DFT results

We ran HSE06 hybrid DFT on rock salt lanthanum monoselenide (#225) and found that its formation energy is -2.2 eV atom⁻¹. As measured, it has a formation enthalpy of -398.5 kJ/mol (298.15 K, derived from measured atomisation enthalpy, Knudsen effusion mass spectrometry).
When wurtzite CdS (P63mc) is calculated with r²SCAN+D3, the ω_max(Γ) with LO-TO splitting is 301 cm^-1. When it is measured, the zone-centre LO phonon is 305 cm⁻¹ (bulk value, Raman).
We ran rev-vdW-DF2 on CrB-type yttrium monosilicide (#63) and found that its unit-cell parameter a is 4.261 angstrom, its b is 10.517 angstrom and its c lattice constant is 3.827 angstrom. Experiment gives it a = 4.26, b = 10.53, c = 3.83 Å (orthorhombic Cmcm, 300 K, powder XRD, on the paper's own axes).
We ran r2SCAN meta-GGA on B2 TiCo (Pm-3m) and found that its unit-cell parameter a is 2.988 angstrom. Measurements on it find a = 2.991 Å (bcc, X-ray diffraction).
When rock salt niobium carbide (#225) is calculated with PBE0, the frequency of the q = 0 transverse optical mode is 549 cm^-1. In experiments on it, the zone-centre TO phonon is 17 THz (zone-centre optical mode, TO and LO not distinguished).
We ran r²SCAN, corrected for spin-orbit coupling on Cs2W3O9(TeO3) (P63) and found that its formation energy is -2.2 eV atom⁻¹.
We ran r2SCAN meta-GGA on MnGeAs2 (I-42d) and found that its spin magnetic moment of Mn is 4.08 μ_B.
When K2O2 (Cmce) is calculated with RPBE, the theoretical band-gap energy is 2.3 eV.
We ran B3LYP on ZnTa2O6 (P42/mnm) and found that its formation energy is -2.8 eV atom⁻¹.
When hydrogen trititanate (Ti3O5(OH)2) (#12) is calculated with BEEF-vdW, the unit-cell parameter a is 16.531 angstrom, the b is 3.754 angstrom, the c lattice constant is 9.613 angstrom and the β is 98.80 °.
When aluminum iodide (AlI3) (#14) is calculated with SCAN, the unit-cell parameter a is 9.765 angstrom, the b is 6.242 angstrom, the c lattice constant is 12.143 angstrom and the β is 108.03 °.
We ran HSE06+D3 on celestine (SrSO4) (Pnma) and found that its theoretical direct band gap is 8.36 eV.